With rVV10, we obtain for In4PbGe3Te4 in Pm (+0.75% equibiaxial strain in (001)) a volume per atom of 34.8 Å3/atom.
Calculations on SrHOF in P6_3mc with WC yield a volume per atom of 13.0 Å3/atom.
With SevenNet-0 (machine-learned potential), we obtain for rock salt YSe in Fm-3m (at 1.5 GPa) a volume per atom of 23.7 Å3/atom. Experimentally, YSe (Fm-3m) at ambient pressure has a volume of 23.76 Å³/atom (diffraction).
With DFT (PBEsol), we obtain for YFe2Al2 in I4/mmm a volume per atom of 15.9 Å3/atom.
Calculations on VAg3 in Pm-3m with SevenNet-0 (machine-learned potential) yield a volume per atom of 17.2 Å3/atom.
With SevenNet-0 (machine-learned potential), we obtain for Zr3Ru3GeSi2 in P-62m a volume per atom of 16.5 Å3/atom.
With r2SCAN meta-GGA, we obtain for InSb in Cmcm a volume per atom of 28.8 Å3/atom. Experimentally, InSb (F-43m) has a volume of 33.85 Å³/atom (diffraction).
Calculations on KYCl2Br2 in R3m with PET-OMat-S (machine-learned potential) yield a volume per atom of 31.5 Å3/atom.